r²SCAN+rVV10 gives wurtzite ZnO with Cd on 16.7% of the cation sites (stress-free, one quasi-random Zn40Cd8O48 cell) (remark: not checked against measurements) a cell length a of 3.288 Å and a lattice parameter c of 5.269 Å.
r²SCAN predicts that LaRh6Ge4 in P-6m2 has a cell length a of 7.176 Å and a c of 3.883 Å. Experiment gives it a = 7.158, c = 3.873 Å (X-ray diffraction).
r²SCAN+rVV10 gives the anatase polymorph of TiO2 ((112) film at +0.5% biaxial strain, space group C2/c, the ideal anatase cell's axes a ≤ b) (remark: not checked against measurements) an a-axis length of 3.778 Å, a b of 3.778 Å, a c of 9.555 Å, a V_cell/Z of 34.08 Å^3 and a largest absolute difference between a cell angle and 90° of 0.5 degrees.
r²SCAN gives LaIrAs in I41md a cell length a of 4.225 Å and a c of 14.903 Å.
r²SCAN+rVV10 predicts that wurtzite AlN with La on 8.33% of the cation sites ((0001) film at 0% biaxial strain, one quasi-random Al44La4N48 cell) (remark: not checked against measurements) has a cell length a of 3.179 Å and a lattice parameter c of 5.074 Å.
r²SCAN gives polar orthorhombic (Pca21) Hf0.5Zr0.5O2 with Gd on 12.5% of the cation sites and compensating vacancies on 3.12% of the O sites ((001) film at -2% biaxial strain, one quasi-random Hf14Zr14Gd4O62 cell) (remark: not checked against measurements) a cell length a of 5.179 Å, a lattice parameter b of 4.996 Å and a lattice parameter c of 5.221 Å.
HSE06 gives Hf,C-codoped wurtzite Al0.75Sc0.25N with 8.33% of the cation sites occupied by Hf and 8.33% of the anion sites by C (stress-free, one quasi-random Al32Sc12Hf4C4N44 cell) (remark: not checked against measurements) a cell length a of 3.294 Å and a lattice parameter c of 4.951 Å.
r²SCAN predicts that polar orthorhombic (Pca21) HfO2 with Al on 6.25% of the cation sites, compensating vacancies on 1.56% of the O sites and uncompensated vacancies on 3.12% of the O sites (stress-free, one quasi-random Hf30Al2O61 cell) (remark: not checked against measurements) has a cell length a of 5.227 Å, a lattice parameter b of 5.001 Å and a lattice parameter c of 5.025 Å.
r²SCAN+rVV10 predicts that a 180° ferroelectric domain wall lying in the (11-20) plane of wurtzite Al0.875B0.125N (the armchair inversion boundary, one random arrangement of 240 sites) has an a_single-domain of 3.040 Å and a single-domain lattice constant c of 4.874 Å.
PBEsol predicts that SrTiO3 (perovskite, 8 f.u.) with 1 Mg-for-Ti and 2 Nb-for-Ti substitutions (lowest arrangement found, stress-free, space group P1, pseudocubic axes a ≤ b ≤ c) (remark: not checked against measurements; its symmetry isn't settled) has an a-axis length of 3.906 Å, a b of 3.907 Å, a c of 3.964 Å, a V_cell/Z of 60.49 Å^3 and an avg. ∠M–X–M (X = anion linking MX₆ octahedra) of 169.1 degrees.
PBEsol gives rock salt-type GaN:Zn,Si (16.7% Zn, 16.7% Si, relative to all cations) (stress-free, one quasi-random Ga32Zn8Si8N48 cell) (remark: not checked against measurements) a cell length a of 4.197 Å.
r²SCAN gives HgCd2 in I4/mmm a cell length a of 3.979 Å and a c of 8.640 Å. Experiment gives it a = 3.965, c = 8.607 Å (MoSi2 type).
LDA gives rock-salt MgO ((001) film at -1% biaxial strain, space group I4/mmm, pseudocubic axes a ≤ b) (remark: not checked against measurements) an a-axis length of 4.120 Å, a b of 4.120 Å, a c of 4.186 Å and a V_cell/Z of 17.77 Å^3.
LDA predicts that rock salt-type AlN:Zn,Ti (16.7% Zn, 16.7% Ti, relative to all cations) (stress-free, one quasi-random Al32Zn8Ti8N48 cell) (remark: not checked against measurements) has a cell length a of 4.091 Å.
r²SCAN gives wz-ZnO with a cation-site Ca concentration of 8.33% ((0001) film at +2% biaxial strain, one quasi-random Zn44Ca4O48 cell) (remark: not checked against measurements) a cell length a of 3.347 Å and a lattice parameter c of 5.095 Å.
PBEsol predicts that perovskite-phase SrHfO3 with Ca occupying 2 of the Sr sites in 8 formula units (one quasi-random cell, stress-free, space group P21/m, pseudocubic axes a ≤ b ≤ c) (remark: not checked against measurements) has an a-axis length of 4.043 Å, a b of 4.045 Å, a c of 4.059 Å, a V_cell/Z of 66.37 Å^3, an avg. ∠M–X–M (X = anion linking MX₆ octahedra) of 153.5 degrees and a largest absolute difference between a cell angle and 90° of 0.8 degrees.
r²SCAN predicts that polar orthorhombic (Pca21) Hf0.5Zr0.5O2 with La on 6.25% of the cation sites and compensating vacancies on 1.56% of the O sites (stress-free, one quasi-random Hf15Zr15La2O63 cell) (remark: not checked against measurements) has a cell length a of 5.298 Å, a lattice parameter b of 5.078 Å and a lattice parameter c of 5.124 Å.
RPBE predicts that PtTe in R-3m (remark: without dispersion, so weakly bound layers or chains may lie too far apart) has a unit-cell parameter a referred to hexagonal axes of 4.042 Å and a c (hexagonal axes) of 21.382 Å.
r²SCAN+rVV10 gives anatase TiO2 with 1 La for Ti and 1 interstitial H in 16 formula units (lowest arrangement found, stress-free, space group Pm, the ideal anatase cell's axes a ≤ b) (remark: not checked against measurements) an a-axis length of 3.777 Å, a b of 3.787 Å, a c of 10.007 Å, a V_cell/Z of 35.79 Å^3 and a largest absolute difference between a cell angle and 90° of 0.4 degrees.
LDA gives the Ruddlesden-Popper form of Sr3Sn2O7 (stress-free, space group Cmc21, the ideal Ruddlesden-Popper cell's axes a ≤ b) (remark: this method missed its lab check) an a-axis length of 4.019 Å, a b of 4.019 Å, a c of 20.409 Å and a V_cell/Z of 164.83 Å^3.
HSE06 gives Ba,Nb-codoped polar orthorhombic ZrO2 (Pca2₁) with 3.12% Ba and 6.25% Nb on the cation sites (stress-free, one quasi-random Zr29Nb2BaO64 cell) (remark: not checked against measurements) a cell length a of 5.291 Å, a lattice parameter b of 5.073 Å and a lattice parameter c of 5.104 Å.
LDA predicts that wurtzite GaN with Sb on 8.33% of the cation sites (stress-free, one quasi-random Ga44Sb4N48 cell) (remark: not checked against measurements) has a cell length a of 3.192 Å and a lattice parameter c of 5.205 Å.
r²SCAN gives TaPd2 in Immm (axes a < b < c) a cell length a of 2.881 Å, a b of 3.833 Å and a c of 8.448 Å. When it is measured, a = 2.896, b = 3.79, c = 8.397 Å (diffraction, on the paper's own axes).
r²SCAN gives FeSi-type PdGa a cell length a of 4.904 Å. As measured, it has a = 4.896 Å (cubic P2_13, single crystal, single-crystal X-ray diffraction).